Simulation summary

LiPtSi in F-43m, +2% isotropic strain within the (001) plane / DFT (PBEsol) / density of states within about 0.2 eV of the Fermi energy 0.439 states/eV per atom / Fermi-surface average of v_F 8.232 10⁵ m/s / strain energy per atom 3.728 meV atom⁻¹ / average of the two in-plane principal stresses (tension taken as positive) 2.210 GPa
Zr3PbBa2O9 in P4/mmm / DFT (PBE) (remark: doubtful) / calculated energy gap 3.27 eV
trigonal tellurium in P3_121, +2.4% isotropic strain within the (0001) plane / PBE+D3 (remark: doubtful: the gap is so narrow that the bands may be crossed or inverted) / calculated minimum direct band gap 0.295 eV; vs expt.: unstrained Te (P3121): band gap = 0.33 eV (298 K)
La2FeAlO6 in P4/mmm / MACE-MPA-0 (machine-learned potential) / frequency of the lowest Γ-point optical mode (negative values denote imaginary frequencies) -160.9 cm⁻¹
Al2InSb3 in P3m1, at p = 1.5 GPa / DFT-LDA / hole effective mass m_h* harmonically averaged over directions 0.116 m0
Cd3Mn3O8 in C2/m / DFT-LDA / total magnetic moment per atom 0.76 Bohr magnetons per atom
RhLi8O6 in P6_3cm / DFT-LDA (remark: doubtful: the k-mesh, or the interpolation on it, may be too coarse) / density of states within about 0.4 eV of the Fermi energy 0.128 states/eV per atom
Cr2TiGe6 in C222 / BLYP / mean atomic volume 16.3 Å³ per atom
ordered GeS0.5Se0.25Te0.25, 2D sheet / SCAN (remark: doubtful: it relaxed to a cell whose proportions differ from the given one's by over 8%) / E_vac − E_VBM 4.77 eV
rock-salt SnTe in Fm-3m, +2% biaxial strain in the (001) plane / WC / mean atomic volume 33.0 Å³ per atom; vs expt.: unstrained SnTe (Fm-3m): volume = 31.45 Å³/atom (diffraction)
Ni2LuSi2 in I4/mmm, lattice fixed to that of ScNi2Si2 / DFT (PBEsol) / average distance from each atom to its closest neighbor 2.379 Å / ⟨d⟩ from the Lu site to its 16 NNs 2.975 Å
molybdenum diarsenide in C2/m / r2SCAN meta-GGA / density of states within about 0.2 eV of the Fermi energy 0.328 states/eV per atom